First-principles data

RuIr2Co (P4/mmm); PBEsol; K_0: 328 GPa
Hf2Ni (I4/mcm), Cu substituting for Ni, 12.5% Cu; OFR2 (remark: doubtful: the average over energy may be far from the value at the Fermi level itself, and can even change the other way); density of states within about 0.4 eV of the Fermi energy: 1.125 states/eV per atom
La4InGa3O12 (P-1); HSE06; ΔH_mix relative to LaInO3 (Pnma) and LaGaO3 (Pnma): 17.12 meV per atom
HfPo (P63/mmc); r²SCAN; formation energy from the elements: -0.2 eV/atom
MgCu2Zn4 (I4/mmm), (100)-oriented surface, 9.5 Å thick film; HSE12s (remark: doubtful); density of states within about 0.2 eV of the Fermi energy: 0.211 states/eV per atom
Cd2HgTe3 (Pmn21); GAM; calculated lowest direct bandgap: 0.216 eV
TiPt2Al (P4/mmm); PET-OMat-S (machine-learned potential); K_0: 178 GPa
rhombohedral chromium(III) chloride (R-3), Pt_{Cr}, 1-in-8 replacement; vdW-DF-cx; calculated maximum gap around the Fermi energy: 1.065 eV; calculated energy gap between occupied and unoccupied states: 0.000 eV; vs lab value: undoped CrCl3 (R-3): optical gap = 1.76 eV (single crystal, low-temperature absorbance)